First-principles data

A neutral native Li interstitial (Li_i) in Li7SbO6 (R3, rhombohedral) (simulation box of 28 atoms) was studied in PBEsol (remark: doubtful), where its net spin magnetic moment per cell equals 0.439 μ_B and its highest spin moment of any atom equals 0.112 μ_B. Within PBE, the (001) surface of KFeSe2 (C2/c) (10.4 Å film) (remark: not the ground state) is found to have a calculated Eg of 0.0 eV. Within PBE, the (11-20) surface of BaCd2P2 (P-3m1) (8.9 Å film) is found to have an electron affinity (EA) of 3.1 eV. Neutral antisite Fe on the Pd sublattice (Fe_Pd) in Ni2PdCoFe4 (Amm2, orthorhombic) (simulation box of 32 atoms) was studied in r²SCAN, where its density of states N(E) averaged over approximately EF ± 0.4 eV equals 0.754 states/eV per atom, its spin polarisation near the Fermi level equals -65.62 %, its net spin magnetic moment per cell equals 62.57 μ_B and its highest spin moment of any atom equals 3.049 μ_B. cubic TiSrO3 was studied in AM05, where its V/N equals 12 A^3/atom. In the lab, TiSrO3 (Pm-3m) shows a volume of 11.85 Å³/atom (diffraction). Ti-site Nb (Nb_Ti) in C54 TiSi2 (Fddd, orthorhombic) (1 of 12 replaced) was studied in PBE, where its ΔE_sub equals -0.1 eV. Within r²SCAN, the (100) surface of orthorhombic NiGe (Pnma) (8.0 Å film) is found to have a γ_surf of 2.0 J/m2. A neutral Li interstitial (Li_i) in CdS (I-4m2, tetragonal) (32-atom supercell at -0.5% equibiaxial strain parallel to (001), S-rich growth conditions) was studied in SevenNet-0 (machine-learned potential), where its defect formation enthalpy ΔHf equals -1.5 eV.